DFT results

Q: What does PBEsol give for rocksalt MgS [Fm3̄m]?
A: The mean atomic volume is 17.4 Å^3/atom.
In experiments on it, the volume is 17.61 Å³/atom (diffraction).

Q: What does r2SCAN give for rock-salt HfN [Fm-3m] (+1.6% uniaxial strain along [110])?
A: The near-Fermi-level density of states (DOS, window half-width ≈ 0.2 eV) is 0.298 states/eV per atom, the ⟨v_F⟩ is 11.02 10⁵ m/s, the polarization-averaged intraband plasma energy is 9.258 eV, the ρ_0λ averaged over transport directions is 6.622 10⁻¹⁶ Ω m², the strain energy is 3.426 meV per atom and the uniaxial normal stress (compression negative) is 5.730 GPa.
As measured, HfN (Fm-3m) has a plasma energy of 7.3 eV (film, 295 K, Drude-Lorentz fit to published optical spectra).

Task: estimate the optB88-vdW result for hexagonal Au₂InSb [P6̄m2].
Answer: mean atomic volume 24.1 Å^3/atom

Task: estimate the PET-OMAD-S (machine-learned potential) result for tetragonal Ni₂LuB₂C [I4/mmm].
Answer: shear modulus (VRH average) 74.63 GPa, VRH Young's modulus 198.2 GPa, second-order elastic constant C11 272.7 GPa, second-order elastic constant C12 160.4 GPa, second-order elastic constant C13 135.6 GPa and second-order elastic constant C33 322.9 GPa
Experiment gives it a C11 of 293.9 GPa (77 K, ultrasonic phase method), a C12 of 163.4 GPa (77 K, ultrasonic phase method) and a C33 of 306.8 GPa (77 K, ultrasonic phase method).

Task: estimate the GLLB-SC result for trigonal Mg₂BaSb₂ [P3̄m1] (on the lattice of BaMg2Bi2).
Answer: harmonic average of the effective mass of holes over crystal directions 0.277 m0

Task: estimate the r2SCAN result for orthorhombic ordered Sn₀.₂₅Si₀.₇₅O₂ [Immm] (remark: doubtful: it includes the strain energy of another functional's geometry).
Answer: formation energy -2.55 eV/atom

Q: What does GW (G₀W₀@LDA) give for B3 BeTe (at 6 GPa)?
A: The theoretical band-gap energy is 2.53 eV.
In experiments on BeTe (zincblende, F-43m) at ambient pressure, the band gap is 2.7 eV.

Q: What does PBEsol give for D022 VAl3 [I4/mmm] (+4.5% uniaxial strain along [110], other dimensions held) (remark: doubtful)?
A: The near-Fermi-level density of states (DOS, window half-width ≈ 0.2 eV) is 0.222 states/eV per atom.

Task: estimate the PBEsol result for rhombohedral ZnBeSeTe [R3m] (-2% biaxial strain in the (0001) plane).
Answer: mean atomic volume 21.5 Å^3/atom

Task: estimate the SCAN result for cubic BAs (+4.5% uniaxial strain along [111]).
Answer: mean atomic volume 14.1 Å^3/atom
In experiments on unstrained BAs (F-43m), the volume is 13.63 Å³/atom (diffraction).

Q: What does PW91 give for tetragonal NbHfGe₂ [P4/mmm]?
A: The near-Fermi-level density of states (DOS, window half-width ≈ 0.2 eV) is 0.604 states/eV per atom and the ⟨v_F⟩ is 4.010 10⁵ m/s.

Q: What does PET-OMAD-S (machine-learned potential) give for YB2C2 [P4/mbm] (remark: without LO-TO splitting)?
A: The top zone-centre optical mode is 1340 cm⁻¹.

Task: estimate the PBEsol result for gamma-AlTi [P4/mmm].
Answer: near-Fermi-level density of states (DOS, window half-width ≈ 0.4 eV) 0.878 states/eV per atom, polarization-averaged intraband plasma energy 4.914 eV, in-plane Drude plasma frequency 5.083 eV, intraband plasma frequency ω_p (E ∥ c) 4.559 eV, ρ_0λ averaged over transport directions 8.675 10⁻¹⁶ Ω m² and ab-plane ρ × λ 8.088 10⁻¹⁶ Ω m²

Task: estimate the PBE result for rocksalt ZrC.
Answer: mean atomic volume 13.0 Å^3/atom
As measured, it has a volume of 12.98 Å³/atom (298 K, diffraction).

Task: estimate the PET-OMat-S (machine-learned potential) result for tetragonal AlLaGe [I4₁md].
Answer: formation energy -0.71 eV/atom

Task: estimate the PBE result for tetragonal BiMgTl [P4/nmm].
Answer: theoretical band-gap energy 0.00 eV

Task: estimate the PBEsol result for rutile MgF2 [P42/mnm] (+2% uniaxial strain along [001]).
Answer: mean atomic volume 11.1 Å^3/atom
Experimentally, unstrained MgF2 (P42/mnm) has a volume of 10.88 Å³/atom (diffraction).

Q: What does r2SCAN give for trigonal ZrHf₂CN₂ [P3m1]?
A: The formation energy is -1.69 eV/atom.

Task: estimate the MACE-MPA-0+D3(BJ) (machine-learned potential) result for tetragonal Al₃BN₂P₂ [P4̄m2] (+0.8% uniaxial strain along [001]).
Answer: mean atomic volume 12.7 Å^3/atom

Q: What does PBEsol give for tetragonal GaAlNa [P4/nmm]?
A: The formation energy is -0.07 eV/atom.

Task: estimate the PBEsol result for Al2PN [R3m] (remark: without LO-TO splitting).
Answer: top zone-centre optical mode 640 cm⁻¹

Task: estimate the PBEsol result for B1 NaF (-0.5% biaxial strain in the (001) plane).
Answer: crystallographic density D_x 2.804 g/cm³, mean nearest-neighbor separation 2.311 Å, shortest F nearest-neighbour distance 2.311 Å, first-shell F bond distance (max.) 2.328 Å and lattice strain Δd/d_0 of the (001) planes 0.214 %
In the lab, unstrained NaF (villiaumite, Fm-3m) shows a density of 2.78 g/cm³.

Task: estimate the HSE06@PBE result for tetragonal AlBAs₂ [P4̄m2] (+2% biaxial strain in the (001) plane).
Answer: theoretical lowest direct bandgap 1.359 eV

Q: What does PBEsol give for tetragonal Al₃NiCoRu [P4mm]?
A: The lowest zone-centre optic mode frequency (negative when imaginary) is 139.8 cm⁻¹, the phonon resistivity ρ_ph perpendicular to c at T = 300 K is 9.609 μΩ cm, the c-axis ρ_e-ph at 300 K is 10.93 μΩ cm, the electron-phonon coupling parameter is 0.146 and the electron mean free path at 300 K is 21.21 nm.

Task: estimate the r2SCAN result for AlB2-type YB2 [P6/mmm] (-3.6% biaxial strain in the (0001) plane, other dimensions held).
Answer: near-Fermi-level density of states (DOS, window half-width ≈ 0.2 eV) 0.300 states/eV per atom, ⟨v_F⟩ 6.568 10⁵ m/s, polarization-averaged intraband plasma energy 5.569 eV, in-plane Drude plasma frequency 5.879 eV, intraband plasma frequency ω_p (E ∥ c) 4.892 eV and ρ_0λ averaged over transport directions 10.82 10⁻¹⁶ Ω m²

Task: estimate the vdW-DF-cx result for rutile SnO₂ [P4₂/mnm] (at 3 GPa).
Answer: m_e* 0.13 m0
Experiment gives SnO2 (P42/mnm) at ambient pressure an electron mass of 0.3 m_e (density-of-states).

Q: What does MACE-MPA-0 (machine-learned potential) give for YAlN2 [P3m1] (remark: without LO-TO splitting)?
A: The top zone-centre optical mode is 653 cm⁻¹.

Task: estimate the PBEsol result for CaCd2P2 [P-3m1].
Answer: lowest zone-centre optic mode frequency (negative when imaginary) 76.34 cm⁻¹, isotropic average of the lattice thermal conductivity tensor at 300 K 3.492 W/m-K, phonon thermal conductivity κ_ph in the plane normal to c at 300 K 3.732 W/m-K, c-axis lattice thermal conductivity at 300 K 3.012 W/m-K and direction-averaged lattice contribution to the thermal conductivity at 300 K with every element isotopically pure 3.540 W/m-K

Q: What does WC give for anti-CdI2-type Ta₂C (-3.6% biaxial strain in the (0001) plane, other dimensions held) (remark: doubtful)?
A: The ⟨v_F⟩ is 3.898 10⁵ m/s.

Task: estimate the HSE06@PBE result for trigonal AlBNP [P3m1] (-1% uniaxial strain along [11-20]).
Answer: theoretical band-gap energy 1.92 eV

Task: estimate the PBEsol result for NaN3 [R-3m] (+1% uniaxial strain along [11-20]) (remark: doubtful: the cell may not be fully relaxed).
Answer: theoretical lowest direct bandgap 4.418 eV

Q: What does r2SCAN give for rhombohedral TaZrGe₂ [R3̄m]?
A: The mean atomic volume is 19.1 Å^3/atom.